{"compound": "SnSi2Ge3", "space_group": "I-4m2", "system": "biaxial ε_∥ = -1.5%, (001) plane", "method": "DFT-LDA", "volume per atom [A^3/atom]": 22.6}
{"compound": "Ge", "space_group": "Ia-3", "system": "at 3 GPa", "method": "Tersoff (force field)", "volume per atom [A^3/atom]": 20.2, "observed": "Ge (Fd-3m) at ambient pressure: volume = 22.63 Å³/atom (diffraction)"}
{"compound": "YScN2", "space_group": "P4/mmm", "system": "-3% uniaxial deformation along [100]", "method": "DFT (PBEsol)", "lowest ω_opt(Γ) (< 0 if imaginary) [1/cm]": -158.2}
{"compound": "BiAsSeTe2", "system": "free-standing 2D crystal", "method": "DFT (PBEsol)", "enthalpy of formation [eV/atom]": -0.12}
{"compound": "AlVSe4", "space_group": "I-4", "method": "DFT (PBEsol)", "remark": "doubtful: the gap is so narrow that the bands may be inverted", "harmonic mean of the directional hole effective masses [m₀]": 0.560}
{"compound": "TaMoTe4", "system": "free-standing 2D crystal, in-plane ε_xx = ε_yy = +3%", "method": "DFT (PBEsol)", "calculated VBM–CBM gap [eV]": 0.00}
{"compound": "Mg3ZnO4", "space_group": "P4/mmm", "method": "rigid-ion Morse (force field)", "bulk modulus K [GPa]": 173}
{"compound": "2H-SiC", "space_group": "P6_3mc", "method": "rSCAN", "harmonic mean of the directional hole effective masses [m₀]": 0.688, "observed": "SiC (4H, P63mc): hole mass = 1 m_e (300 K)"}
{"compound": "Hf2ZrTiS8", "space_group": "I-42m", "method": "HSEsol", "calculated VBM–CBM gap [eV]": 1.46}
{"compound": "Au2AgIn2", "space_group": "P3m1", "system": "at 6 GPa", "method": "DFT-LDA", "electronic DOS in a window of about ±0.2 eV centered on the Fermi energy [states/eV per atom]": 0.343}
{"compound": "Sn3Pb9Si4", "space_group": "P3m1", "method": "DFT (PBEsol)", "volume per atom [A^3/atom]": 33.7}
{"compound": "TiMo2ReS8", "space_group": "P3m1", "method": "PBE+D3(BJ)", "cell length a [Å]": 3.195, "lattice parameter c [Å]": 23.62, "calculated density [g/cm^3]": 5.426, "mean nearest-neighbour (NN) spacing [Å]": 2.400}
{"compound": "NbRu2Al", "space_group": "P4/mmm", "system": "+1.2% uniaxial deformation along [100]", "method": "DFT (PBE)", "electronic DOS in a window of about ±0.2 eV centered on the Fermi energy [states/eV per atom]": 0.313, "strain energy [meV per atom]": 1.778, "longitudinal stress in uniaxial tension (+) or compression (−) [GPa]": 3.402}
{"compound": "B1 MgO", "system": "-1.6% uniaxial deformation along [111]", "method": "rigid-ion Morse (force field)", "strain energy [meV per atom]": 1.980, "longitudinal stress in uniaxial tension (+) or compression (−) [GPa]": -4.115}
{"compound": "AuCuI2", "space_group": "P3m1", "method": "WC", "elastic stiffness coefficient c13 [GPa]": 35.13, "elastic stiffness coefficient c33 [GPa]": 66.63, "elastic stiffness coefficient c44 [GPa]": 7.77}
{"compound": "MoSSe", "space_group": "P6_3mc", "method": "GFN1-xTB (tight binding)", "remark": "doubtful: it relaxed to a cell whose proportions differ from the given one's by over 8%", "lowest ω_opt(Γ) (< 0 if imaginary) [1/cm]": 17.58}
{"compound": "cubic PdS2", "method": "DFT (PBE)", "remark": "without LO-TO splitting", "top zone-centre optical mode [1/cm]": 437, "observed": "PdS2 (Pbca): highest zone-centre phonon = 482 cm⁻¹ (film, 10 nm, polarized Raman)"}
{"compound": "MgAl4", "space_group": "I4/mmm", "method": "DFT (PBE)", "remark": "doubtful", "electronic DOS in a window of about ±0.2 eV centered on the Fermi energy [states/eV per atom]": 0.391}
{"compound": "YInGaN3", "space_group": "C2/m", "system": "under 6 GPa pressure", "method": "DFT (PBE)", "calculated lowest direct bandgap [eV]": 1.115}
{"compound": "Na2TiMoO6", "space_group": "R3", "system": "biaxial ε_∥ = +1.5%, (0001) plane", "method": "DFT (PBEsol)", "out-of-plane strain ε_⊥ for the (0001) orientation [%]": -0.867}
{"compound": "VWSi4", "space_group": "C2/m", "method": "AM05", "electronic DOS in a window of about ±0.2 eV centered on the Fermi energy [states/eV per atom]": 0.326}
{"compound": "SnSi5", "space_group": "P3m1", "method": "GFN1-xTB (tight binding)", "elastic stiffness coefficient c44 [GPa]": 30.51, "polycrystalline Poisson's ratio ν (Hill average)": 0.297, "Vickers hardness H_V from an empirical formula [GPa]": 5.388, "polycrystalline P-wave velocity [km s⁻¹]": 6.348, "transverse elastic wave velocity in the polycrystal [km s⁻¹]": 3.412, "θ_D from the mean sound velocity [K]": 396.6}
{"compound": "CsPtNiF6", "space_group": "Imma", "method": "r2SCAN meta-GGA", "magnetization M [μB per atom]": 0.19}
{"compound": "Fe2AlB2", "space_group": "Cmmm", "system": "+0.8% biaxial strain in the (001) plane", "method": "MACE-MPA-0 (machine-learned potential)", "volume per atom [A^3/atom]": 8.7, "observed": "unstrained Fe2AlB2 (Cmmm): volume = 9.28 Å³/atom (diffraction)"}
{"compound": "NaCl-type CdTe", "method": "r2SCAN+rVV10", "volume per atom [A^3/atom]": 27.6, "observed": "CdTe (F-43m): volume = 34.01 Å³/atom (diffraction)"}
{"compound": "Zn2TiSnO6", "space_group": "C2/m", "method": "rigid-ion Morse (force field)", "volume per atom [A^3/atom]": 12.1}
{"compound": "CdZnO2", "space_group": "P-4m2", "method": "r2SCAN meta-GGA", "enthalpy of formation [eV/atom]": -1.37}
{"compound": "PtNi7Si8", "space_group": "Cm", "system": "under 2.5 GPa pressure", "method": "rev-vdW-DF2", "electronic DOS in a window of about ±0.4 eV centered on the Fermi energy [states/eV per atom]": 0.284}
{"compound": "ZrTiSi2", "space_group": "Pm", "method": "DFT (PBEsol)", "volume per atom [A^3/atom]": 16.0}
{"compound": "NaLiTa2Se6", "space_group": "R3", "method": "DFT-LDA", "harmonic mean of the directional hole effective masses [m₀]": 0.333}
{"compound": "LaCuOSe", "space_group": "P4/nmm", "system": "fixed LaCuOTe cell", "method": "DFT (PBE)", "remark": "doubtful", "direction-averaged optical dielectric constant": 8.450, "directionally averaged long-wavelength refractive index": 2.907}
{"compound": "FeCoO2", "space_group": "P3m1", "method": "MACE-MPA-0 (machine-learned potential)", "lowest ω_opt(Γ) (< 0 if imaginary) [1/cm]": 47.49}